{"formula": "ZnBe₃O₄", "sg": "No. 38", "case": "(010) surface, 10.2 Å thin film", "xc": "PBE", "work function φ [eV]": 4.59}
{"formula": "Ge₃C", "sg": "No. 156", "case": "(11-20) surface, 5.4 Å thin film", "xc": "revPBE+D3(BJ)", "work function φ [eV]": 4.55}
{"formula": "NbAlN₂", "sg": "No. 166", "case": "(11-20) surface, 4.3 Å thin film", "xc": "LDA", "work function φ [eV]": 4.15}
{"formula": "Cu6Zn", "sg": "R-3m", "case": "(11-20) surface, 5.1 Å film", "xc": "WC", "work function φ [eV]": 4.26}
{"formula": "Ru₂HfSc", "sg": "No. 123", "case": "(110) surface, 6.8 Å thin film", "xc": "PBEsol", "work function φ [eV]": 4.53}
{"formula": "hexagonal close-packed rhodium", "case": "(0001) surface, 6.5 Å thin film", "experiment": "Rh (Fm-3m): work function 4.65 eV (mean of literature values, surface cleanliness less certain)", "xc": "LDA", "work function φ [eV]": 5.68}
{"formula": "Heusler SnCo₂V", "case": "(110) surface, 8.4 Å thin film", "xc": "PBEsol", "work function φ [eV]": 4.57}
{"formula": "delta-hafnium nitride", "case": "(001) surface, 4.5 Å thin film", "experiment": "HfN (Fm-3m): work function 3.7 eV", "xc": "PBE", "work function φ [eV]": 2.55}
{"formula": "AlAg", "sg": "No. 187", "case": "(11-20) surface, 10.2 Å thin film", "xc": "MS2", "work function φ [eV]": 4.09}
{"formula": "SrBa", "sg": "No. 65", "case": "(010) surface, 6.7 Å thin film", "xc": "PBEsol", "work function φ [eV]": 2.51}
{"formula": "B20 nickel monosilicide", "sg": "No. 198", "case": "(001) surface, 4.5 Å thin film", "experiment": "NiSi (Pnma): work function 4.82 eV", "xc": "PBE", "work function φ [eV]": 4.67}
{"formula": "B2 NiAl", "sg": "Pm-3m", "case": "(110) surface, 6.1 Å film", "experiment": "work function 4.81 eV (CsCl structure (B2), (110) face, photoemission low-energy cutoff)", "xc": "PW91", "work function φ [eV]": 4.75}
{"formula": "gold (Au)", "case": "(311) film, thickness ≈ 9 Å, Pt substituted for the outermost Au", "xc": "rev-vdW-DF2", "work function φ [eV]": 5.70}
{"formula": "cobalt aluminide (CoAl)", "sg": "No. 166", "case": "(10-10) surface, 5.5 Å thin film", "xc": "PBEsol", "work function φ [eV]": 4.16}
{"formula": "AgZrGe", "sg": "No. 139", "case": "(001) surface, 14.3 Å thin film", "xc": "PBE", "work function φ [eV]": 3.55}
{"formula": "VTiS₂", "sg": "No. 26", "case": "(010) surface, 11.6 Å thin film", "xc": "LDA", "work function φ [eV]": 2.40}
{"formula": "AuPtLa₂", "sg": "No. 38", "case": "(010) surface, 3.9 Å thin film", "xc": "PBEsol", "work function φ [eV]": 2.57}
{"formula": "rutile-type ruthenium dioxide", "case": "(001) surface, 6.2 Å thin film", "experiment": "RuO2 (P42/mnm): work function 4.9 eV", "xc": "PBE", "work function φ [eV]": 4.47}
{"formula": "Al₂Ba₃Si₂", "case": "(010) film, thickness ≈ 10 Å, Sr substituted for the outermost Ba", "xc": "PBE", "work function φ [eV]": 2.87}
{"formula": "tetragonal tungsten disilicide", "sg": "No. 139", "case": "(001) surface, 11.7 Å thin film", "experiment": "WSi2 (I4/mmm): work function 4.7 eV (300 K)", "xc": "AM05", "work function φ [eV]": 4.43}
{"formula": "CoPtO₂", "sg": "No. 166", "case": "(11-20) surface, 5.6 Å thin film", "xc": "PBE+U", "work function φ [eV]": 4.97}
{"formula": "yttrium monochloride (YCl)", "sg": "No. 166", "case": "sheet, 2 layers thick", "xc": "rev-vdW-DF2", "work function φ [eV]": 4.97}
{"formula": "RuNi3", "sg": "Pmmn", "case": "(001) surface, 8.6 Å film", "xc": "PBE", "work function φ [eV]": 4.90}
{"formula": "L12 Ni₃Mn", "case": "(111) surface, 8.1 Å thin film", "xc": "LDA", "work function φ [eV]": 4.93}